compound	symmetry	case	functional	remark	result	lab value
BeSiP2	I-42d	-	LAK	-	calculated band gap 1.9 eV	-
chalcopyrite BeCN2	-	-	derived from r2SCAN and from AFQMC on cohesion (with the RPA's size correction)	-	AFQMC cohesive energy per unit volume 0.930 eV/Å³	-
KTcO3	Pm-3m	-	r²SCAN	-	magnetic moment per atom 0.0 Bohr magnetons per atom	-
Ba2NbAs3	Pnma	nonmagnetic calculation	r²SCAN	-	V/N 32 Å^3/atom	-
In3B4	C2/m	-	r²SCAN	-	E_f 0.0 eV per atom	-
Tl4SnS3	P21/c	-	r2SCAN+rVV10	-	E_f -0.4 eV per atom	-
Cs3FeI5F	Pc	-	r2SCAN+U	-	density 4.17 g/cm³	-
Li5Ni6O9	P1	-	r2SCAN+U	-	maximum local magnetic moment 1.68 μB; magnetization 0.20 T; energy advantage of parallel spin alignment over the best alternative arrangement -20 meV per magnetic atom	-
Ba4CuO4	I4/mmm	no spin	r²SCAN	-	density 6.14 g/cm³; cohesive energy of the solid 5.02 eV per atom; DOS at E_F 0.055 per eV per atom	-
Dy2PdGeO6	P42/mnm	-	r²SCAN	-	density 7.86 g/cm³; decomposition energy (negative if stable) 319 meV atom⁻¹	-
CdFe2Te4	I-4	-	r²SCAN	-	V/N 32 Å^3/atom	-
molybdenum dinitride	P-6m2	-	AFQMC on the volume (against r2SCAN)	-	relative AFQMC correction to the equilibrium volume -4.1 %	-
In2SbSe5	Pm	nonmagnetic calculation	r2SCAN+rVV10	-	V/N 28 Å^3/atom	-
AgSiF6	P-1	-	r²SCAN	-	decomposition energy per F2 released 2.73 eV per molecule; relative mass loss Δm/m_0 for the first F2 release step 7.6 %	-
tetragonal iron hemiboride	I4/mcm	double counting: fixed, bands: r2scan, kelvin: 600	r2SCAN+DMFT at 600 K with a fixed double counting, paramagnetic	-	E_g (DMFT, paramagnetic) 0.0 eV; maximum persistent local magnetic moment along one axis in the paramagnetic state (DMFT) 0.93 μB; maximum DMFT instantaneous local moment √⟨m_z²⟩ 1.96 μB	Fe2B (I4/mcm): band gap 0 eV (a metal, no gap)
NaLiCuOF2	P-1	-	r²SCAN	-	E_f -2.2 eV per atom	-
Ba2Mn3CuGe4	P4/nmm	-	r²SCAN	-	K_0 60 GPa	-
CuGaO	P-3	-	r²SCAN	-	V/N 11 Å^3/atom	-
Gd3O4	C2/m	-	r²SCAN	-	magnetic moment per atom 0.0 Bohr magnetons per atom	-
Cu4OI2	P-1	-	r2SCAN+rVV10	-	density 5.92 g/cm³; decomposition energy (negative if stable) 72 meV atom⁻¹; cohesive energy of the solid 3.45 eV per atom	-
Rb3CdO2(NO3)	C2/c	-	r²SCAN	-	E_f -1.1 eV per atom	-
Cu6SnO8	Fm-3m	-	r2SCAN+U	-	maximum local magnetic moment 0.62 μB; magnetization 0.00 T; energy advantage of parallel spin alignment over the best alternative arrangement -48 meV per magnetic atom	-
PtAu2CrO6	P21/c	-	r2SCAN+U	the magnetic order is undecided	maximum local magnetic moment 2.16 μB; magnetization 0.21 T; magnitude of the spin polarization at the Fermi level 73 %; energy advantage of parallel spin alignment over the best alternative arrangement -1 meV per magnetic atom	-
Mg3NTe2	Pmm2	-	r2SCAN+rVV10	-	V/N 24 Å^3/atom	-
(210) Cs4Bi3O2F15 surface	Pmm2	-	r²SCAN	perhaps lowered by a distortion	surface energy σ 0.1 J/m^2	-
Sr3RuO5	C2/c	-	HSE06	-	maximum local magnetic moment 1.21 μB; magnetization 0.00 T	-
(314) Mg2NbN3 surface	Cmcm	-	r²SCAN	-	surface energy σ 1.7 J/m^2	-
TaMoSe4	P-1	-	r2SCAN+rVV10	-	calculated band gap 0.0 eV	-
lanthanum orthovanadate	Cmcm	-	r²SCAN	-	V/N 15 Å^3/atom	LaVO4 (P21/c): volume 13.91 Å³/atom (diffraction)
CuMn3CrO8	R3m	-	r2SCAN+U	-	magnetic moment per atom 0.9 Bohr magnetons per atom	-
Mg2CoH7	Fm-3m	-	r²SCAN	-	magnetic moment per atom 0.0 Bohr magnetons per atom	-
Gd2NiMnO6	P21/c	-	r2SCAN+U	-	V/N 11 Å^3/atom	-